First-principles data

* YNb2Ru3 in P4/mmm: rev-vdW-DF2 volume 17.1 Å³ per atom
* FrRb2Ag3As2 in R-3m: rev-vdW-DF2 volume 30.6 Å³ per atom
* BaPdAgCd in R3m, rhombohedral: TPSS volume 26.8 Å³ per atom
* In2Al3As4Sb in R3m: DFT-PBEsol volume 26.1 Å³ per atom
* Ca3MgPAsI2 in Pm: r²SCAN+rVV10 volume 28.9 Å³ per atom
* delafossite AgAlO₂ in R-3m, rhombohedral, -1.5% uniaxial deformation along [1-100]: DFT-r2SCAN volume 10.9 Å³ per atom; vs experimental value: unstrained AgAlO2 (P63/mmc): volume = 11.09 Å³/atom (diffraction)
* KIn₂TaSe₄ in I-42m, tetragonal: r²SCAN+D3(BJ) volume 30.0 Å³ per atom
* PdSe in P4₂/mmc, tetragonal, under 1.5 GPa: DFT-PBEsol volume 21.0 Å³ per atom; vs experimental value: PdSe (P42/mbc) at ambient pressure: volume = 19.50 Å³/atom (153 K, diffraction)
* Cu₄Ni₂Sn₃Sb₃ in R32, rhombohedral, +3% (11-20) biaxial strain: DFT-PBEsol volume 18.4 Å³ per atom
* BaCa₂P₂ in P-3m1, trigonal, +3% uniaxial deformation along [11-20]: MS-PBEl volume 32.1 Å³ per atom
* Ti₅MoC₃N₃ in P3m1, trigonal: HISS volume 9.6 Å³ per atom
* ZrPd2In in P63/mmc: DFT-r2SCAN volume 18.6 Å³ per atom
* Cd₂Fe₃Si in R-3m, rhombohedral, +2.4% (0001) biaxial strain: DFT (LDA) volume 13.7 Å³ per atom
* V3Re in Cmmm: DFT-r2SCAN volume 13.5 Å³ per atom
* Ba₂Sr₃Pd in Immm, orthorhombic, -2.4% (001) biaxial strain: MS0 volume 50.3 Å³ per atom
* CuAu-I ordered InGaAs2 in P-4m2: DFT-r2SCAN volume 25.5 Å³ per atom
* Zn₃InAlS₆ in R3m, rhombohedral: HSE06+D3(BJ) volume 19.7 Å³ per atom
* CrTiSi₃C₅ in P3m1, trigonal, +1% (0001) biaxial strain: r²SCAN+rVV10 volume 11.2 Å³ per atom
* NiAu₂Sn₂ in P-6m2, hexagonal: r²SCAN-L volume 19.7 Å³ per atom
* ZrMoN₂ in P312, trigonal: DFT-PBEsol volume 10.8 Å³ per atom
* Cd₅HgSe₂Te₄ in C2, monoclinic: DFT-r2SCAN volume 33.1 Å³ per atom
* RbLi₂BiBr₃Cl₃ in P1, triclinic, +1% (100) biaxial strain: DFT-r2SCAN volume 32.7 Å³ per atom
* NbPt in Pmma, orthorhombic, -0.8% uniaxial deformation along [001]: DFT-r2SCAN volume 16.2 Å³ per atom
* Hf₂CO in I4₁/amd, tetragonal: TM volume 12.0 Å³ per atom
* Bi₂In₂S₅O in P1, triclinic, -0.75% (010) biaxial strain: DFT-r2SCAN volume 23.3 Å³ per atom
* HfMoCN in P-6: DFT-PBEsol volume 11.7 Å³ per atom
* Pb₃SSeTe in P3m1, trigonal: DFT-PBEsol volume 29.0 Å³ per atom
* Sr₂LuWO₆ in C2/m, monoclinic: MS-B86bl volume 14.0 Å³ per atom
* W3Rh5 in Amm2, at 3 GPa: DFT-HSE06 volume 14.0 Å³ per atom
* YMgLa₂ in Fm-3m, cubic: r²SCAN+SOC volume 33.3 Å³ per atom
* MgTe in F-43m: DFT (LDA) volume 32.3 Å³ per atom; vs experimental value: MgTe (P63mc): volume = 32.42 Å³/atom (diffraction)
* TaW4Ti in Cmm2: MACE-MPA-0 (machine-learned potential) volume 16.5 Å³ per atom